First-principles data

| Crystal | Symmetry | Case | experiment | Theory | Result |
|---|---|---|---|---|---|
| K2TeBr4I2 | I4/m | +1.5% (001) biaxial strain | - | r2SCAN meta-GGA | length of lattice vector a 7.751 Å; c lattice constant 11.41 Å; crystallographic density Dx 3.776 g/cm^3; mean nearest-neighbor separation 2.946 Å; minimum distance from Br to its nearest neighbors 2.726 Å; longest Br–neighbour distance in the first coordination sphere 2.726 Å |
| MgBaAsH | P4/nmm | - | - | DFT (PBEsol) | length of lattice vector a 4.390 Å; c lattice constant 9.230 Å; crystallographic density Dx 4.436 g/cm^3; mean nearest-neighbor separation 2.655 Å |
| Mg2Y3In | P-3m1 | - | - | r2SCAN meta-GGA | length of lattice vector a 5.347 Å; c lattice constant 6.553 Å; crystallographic density Dx 4.402 g/cm^3; mean nearest-neighbor separation 3.217 Å; mean separation ⟨d⟩ between yttrium and its 8 closest neighbors 3.276 Å |
| LiKTe | P4/nmm | - | a = 4.839, c = 7.717 Å (diffraction) | r2SCAN meta-GGA | length of lattice vector a 4.837 Å; c lattice constant 7.700 Å; crystallographic density Dx 3.201 g/cm^3; mean nearest-neighbor separation 3.087 Å |
| CdBeGe2As4 | I-4 | under uniaxial strain of -1% in the [001] direction | - | HSE06 hybrid DFT | length of lattice vector a 5.677 Å; c lattice constant 11.09 Å; crystallographic density Dx 5.262 g/cm^3; mean nearest-neighbor separation 2.370 Å; minimum distance from Ge to its nearest neighbors 2.427 Å; longest Ge–neighbour distance in the first coordination sphere 2.464 Å |
| AgCuCdSiTe4 | I-4 | - | - | HSE06 hybrid DFT | length of lattice vector a 6.258 Å; c lattice constant 12.21 Å; crystallographic density Dx 5.711 g/cm^3; mean nearest-neighbor separation 2.616 Å; minimum distance from Te to its nearest neighbors 2.537 Å; longest Te–neighbour distance in the first coordination sphere 2.870 Å |
| HfSi2GeO8 | Cmm2 | P = 1.5 GPa | - | r2SCAN meta-GGA | length of lattice vector a 6.100 Å; unit-cell parameter b 6.311 Å; c lattice constant 5.777 Å; crystallographic density Dx 6.500 g/cm^3; mean nearest-neighbor separation 1.814 Å; minimum distance from Si to its nearest neighbors 1.758 Å |
| Ca2Rh3Ni | R-3m | +2% uniaxial strain along [1-100] | - | r2SCAN meta-GGA | length of lattice vector a 5.377 Å; c lattice constant 12.42 Å; crystallographic density Dx 7.275 g/cm^3; mean nearest-neighbor separation 2.718 Å; minimum distance from Rh to its nearest neighbors 2.577 Å; longest Rh–neighbour distance in the first coordination sphere 2.689 Å |
| Y4P3Se | I4/mmm | - | - | r2SCAN meta-GGA | length of lattice vector a 5.695 Å; c lattice constant 11.40 Å; crystallographic density Dx 4.740 g/cm^3; mean nearest-neighbor separation 2.817 Å |
| Al4Co5Si | P4/mmm | - | - | DFT (PBEsol) | length of lattice vector a 2.802 Å; c lattice constant 14.12 Å; crystallographic density Dx 6.455 g/cm^3; mean nearest-neighbor separation 2.413 Å |
| In2Zr2Sc4ON | I4/mmm | - | - | DFT (PBEsol) | length of lattice vector a 6.216 Å; c lattice constant 8.940 Å; crystallographic density Dx 5.979 g/cm^3; mean nearest-neighbor separation 2.377 Å |
| KGaSnS4 | I-4 | -1.5% biaxial strain in the (001) plane | unstrained KGaSnS4 (cubic, Pa-3): density = 3.19 g/cm³ (X-ray density) | r2SCAN meta-GGA | length of lattice vector a 6.673 Å; c lattice constant 8.836 Å; crystallographic density Dx 3.003 g/cm^3; mean nearest-neighbor separation 2.418 Å; minimum distance from K to its nearest neighbors 3.070 Å; longest K–neighbour distance in the first coordination sphere 3.070 Å |
| TiTa2Si2C5 | P3m1 | -4.5% (11-20) biaxial strain | - | r2SCAN meta-GGA | length of lattice vector a 3.170 Å; c lattice constant 13.01 Å; crystallographic density Dx 7.387 g/cm^3; mean nearest-neighbor separation 1.932 Å; minimum distance from Ti to its nearest neighbors 1.948 Å; longest Ti–neighbour distance in the first coordination sphere 2.042 Å |
| Cu4AuEr | F-43m | - | a = 7.079 Å (AuBe5 type, 298 K, annealed at 500 C, value read from a graph, X-ray powder diffraction) | DFT (PBEsol) | length of lattice vector a 7.004 Å; crystallographic density Dx 11.95 g/cm^3; mean nearest-neighbor separation 2.609 Å; minimum distance from Cu to its nearest neighbors 2.462 Å; longest Cu–neighbour distance in the first coordination sphere 2.490 Å |
| Al3BN4 | P-43m | - | - | r2SCAN meta-GGA | length of lattice vector a 4.192 Å; crystallographic density Dx 3.330 g/cm^3; mean nearest-neighbor separation 1.739 Å; minimum distance from B to its nearest neighbors 1.658 Å; longest B–neighbour distance in the first coordination sphere 1.658 Å |
| Ca3Sr3GeO8 | C2/m | +1.5% (001) biaxial strain | - | r2SCAN meta-GGA | length of lattice vector a 9.847 Å; unit-cell parameter b 9.866 Å; c lattice constant 6.836 Å; crystallographic density Dx 4.119 g/cm^3; mean nearest-neighbor separation 2.228 Å; minimum distance from Ca to its nearest neighbors 2.412 Å |
| ordered Sn0.5Ge0.5 | Imm2 | - | - | r2SCAN meta-GGA | length of lattice vector a 4.323 Å; unit-cell parameter b 14.22 Å; c lattice constant 7.496 Å; crystallographic density Dx 5.518 g/cm^3; mean nearest-neighbor separation 2.571 Å |
| Si (silicon) | P21/m | P = 4 GPa | Si (cubic, Fd-3m) at ambient pressure: density = 2300 kg/m³ | r2SCAN meta-GGA | length of lattice vector a 6.060 Å; unit-cell parameter b 3.794 Å; c lattice constant 8.955 Å; crystallographic density Dx 2.349 g/cm^3; mean nearest-neighbor separation 2.306 Å; minimum distance from Si to its nearest neighbors 2.258 Å |
| antiperovskite SnBa3O | Pm-3m | - | a = 5.448 Å (antiperovskite) | r2SCAN meta-GGA | length of lattice vector a 5.465 Å; crystallographic density Dx 5.563 g/cm^3; mean nearest-neighbor separation 2.959 Å; mean separation ⟨d⟩ between barium and its 2 closest neighbors 2.732 Å |
| Sc2S2Te | Immm | +1.5% (100) biaxial strain | - | r2SCAN meta-GGA | length of lattice vector a 3.883 Å; unit-cell parameter b 5.169 Å; c lattice constant 12.82 Å; crystallographic density Dx 3.635 g/cm^3; mean nearest-neighbor separation 2.639 Å; minimum distance from S to its nearest neighbors 2.568 Å |
| ZrRh3 | R-3m | - | - | r2SCAN meta-GGA | length of lattice vector a 5.558 Å; c lattice constant 6.804 Å; crystallographic density Dx 10.95 g/cm^3; mean nearest-neighbor separation 2.778 Å; mean separation ⟨d⟩ between zirconium and its 12 closest neighbors 2.779 Å |
| Sn2CN4 | Aea2 | - | - | r2SCAN meta-GGA | length of lattice vector a 6.243 Å; unit-cell parameter b 15.13 Å; c lattice constant 5.639 Å; crystallographic density Dx 3.810 g/cm^3; mean nearest-neighbor separation 1.673 Å |
| Mg3N2 (magnesium nitride) | P63/mmc | - | Mg3N2 (Ia-3): density = 2.71 g/cm³ (specific gravity) | HSE06 hybrid DFT | length of lattice vector a 3.454 Å; c lattice constant 12.06 Å; crystallographic density Dx 2.689 g/cm^3; mean nearest-neighbor separation 2.064 Å; minimum distance from N to its nearest neighbors 1.994 Å; longest N–neighbour distance in the first coordination sphere 2.212 Å |
| antifluorite K2Se | Fm-3m | - | a = 7.676 Å (antifluorite), density = 2.29 g/cm³ (cubic, 298 K) | DFT (PBEsol) | length of lattice vector a 7.619 Å; crystallographic density Dx 2.360 g/cm^3; mean nearest-neighbor separation 3.299 Å; mean separation ⟨d⟩ between potassium and its 4 closest neighbors 3.299 Å |